Task: estimate the DFT (LDA) result for TaNb2S6H3 [Cm] (on the lattice of TaNb2Se6H3).
Answer: calculated minimum direct energy gap 1.538 eV

Task: estimate the HSE12 result for germanium phosphide [No. 164] (with the lattice vectors of SiP) (remark: doubtful: the gap is so narrow that the bands may be crossed or inverted).
Answer: calculated minimum direct energy gap 2.214 eV
In experiments on unstrained GeP (C2/m), the band gap is 0.9 eV.

Q: What does B3LYP give for In3Al2P2As3 [No. 160] (+0.5% isotropic strain within the (0001) plane)?
A: The calculated minimum direct energy gap is 1.193 eV, the strain energy per atom is 0.561 meV atom⁻¹ and the ⟨σ∥⟩ (tension positive) is 0.678 GPa.

Task: estimate the DFT-PBEsol result for BeO [F-43m] (+1% biaxial strain in the (110) plane).
Answer: calculated minimum direct energy gap 7.334 eV
Experiment gives unstrained BeO (P63mc) a band gap of 10.6 eV.